DFT results

| Compound | Space group | System | Functional | Remark | Result | experiment |
|---|---|---|---|---|---|---|
| Ni₅AgSn₂ | No. 38 | at a pressure of 5 GPa | DFT (PBEsol) | - | near-Fermi-level density of states (DOS, window half-width ≈ 0.2 eV) 0.576 states/eV per atom | - |
| HfSTe | - | 2D sheet, biaxially strained in plane by +1% | PET-MAD-S 1.6 (machine-learned potential) | - | E_strain 2.102 meV atom⁻¹; mean in-plane 2D stress (positive = tensile) 0.776 N/m | - |
| Sn4SiGe3 | P3m1 | -1.5% biaxial strain in the (0001) plane | DFT (LDA) | - | near-Fermi-level density of states (DOS, window half-width ≈ 0.2 eV) 0.104 states/eV per atom; E_strain 4.872 meV atom⁻¹; average in-plane stress (tensile positive) -1.974 GPa | - |
| IrFe | No. 166 | - | DFT (PBEsol) | - | near-Fermi-level density of states (DOS, window half-width ≈ 0.4 eV) 0.961 states/eV per atom; maximum local spin moment 2.436 Bohr magnetons | - |
| MgZn2O3 | Cmc21 | Cmc21 order with 33% unlike pairs | DFT (PBE) | - | computed minimum direct energy gap 1.354 eV | MgZn2O3 (alloy, P63mc): band gap = 3.99 eV (film, optical transmission) |
| ordered Sn₀.₂₅Si₀.₇₅O₂ | No. 10 | (001)-plane biaxial strain: -0.8% | MACE-MPA-0 (machine-learned potential) | - | E_strain 1.613 meV atom⁻¹; average in-plane stress (tensile positive) -3.556 GPa | - |
| CdZnAsI | No. 160 | - | DFT (PBEsol) | - | volume per atom 30.3 Å3/atom | - |
| rock-salt TaN | - | - | DFT (PBEsol) | - | B0 359 GPa | TaN (phase not stated): bulk modulus = 288 GPa |
| HgSO₄ | No. 31 | - | hybrid DFT (HSE06) | - | computed band gap Eg 3.25 eV | band gap = 4.13 eV (298 K, UV-Vis-NIR transmittance) |
| α-BiB₃O₆ | No. 5 | under uniaxial strain of -2.4% in the [001] direction | DFT (PBEsol) | - | volume per atom 11.3 Å3/atom | unstrained BiB3O6 (C2): volume = 11.13 Å³/atom (diffraction) |
| Fe₂PtCo | No. 25 | - | PET-OMat-S (machine-learned potential) | - | volume per atom 12.7 Å3/atom | - |
| ordered In₀.₅Ga₀.₅S | No. 160 | - | PBE+D3(BJ) | - | unit-cell parameter a 3.724 angstrom; c 23.70 angstrom; density ρ 4.353 g/cm³; average nearest-neighbor distance ⟨dNN⟩ 2.442 angstrom | - |
| cubic CdTe | - | sheared by +3% between the [110] and [001] axes | DFT (PBEsol) | - | computed minimum direct energy gap 0.568 eV | unstrained CdTe (F-43m): band gap = 1.56 eV (bulk) |
| Pt4Se5Te3 | P3m1 | +3% uniaxial strain along [1-100] | PBE+D3(BJ) | - | ⟨ε⊥⟩ -1.087 % | - |
| In₆GaAlN₈ | No. 6 | - | DFT (PBE) | - | volume per atom 14.8 Å3/atom | - |
| Ba₂SrSn₃O₉ | No. 164 | at the lattice parameters of Ba₂SrTi₃O₉ | DFT (PBE) | - | average nearest-neighbor distance ⟨dNN⟩ 2.163 angstrom; average distance from the Sn site to its 6 nearest neighbors 2.002 angstrom | - |
| In₂GaSbAs₂ | No. 156 | under uniaxial strain of -1.6% in the [0001] direction | SevenNet-0 (machine-learned potential) | - | volume per atom 29.6 Å3/atom | - |
| Al₈Te₂Se₃S₃ | No. 156 | - | PBE0 | - | computed minimum direct energy gap 2.693 eV | - |
| ZrTi₂N₃ | No. 164 | under biaxial strain of +3% in the (0001) plane, other dimensions fixed | DFT (PBEsol) | - | near-Fermi-level density of states (DOS, window half-width ≈ 0.2 eV) 0.391 states/eV per atom; E_strain 33.64 meV atom⁻¹; average in-plane stress (tensile positive) 16.87 GPa | - |
| ScTaO₄ | No. 115 | - | DFT (LDA) | doubtful | electron effective mass 0.62 m_0 | - |
| TiTaC | No. 156 | - | DFT (r2SCAN) | without LO-TO splitting | highest optical phonon frequency at Γ 626 cm-1 | - |
| Sn₃Si₄C₅Ge₂ | No. 8 | - | rev-vdW-DF2 | - | near-Fermi-level density of states (DOS, window half-width ≈ 0.4 eV) 0.190 states/eV per atom | - |
| ScAl5N6 | P3m1 | - | PET-OMat-S (machine-learned potential) | - | volume per atom 11.3 Å3/atom | - |
| Al4PSb2As | Pm | - | DFT (PBE) | - | volume per atom 25.8 Å3/atom | - |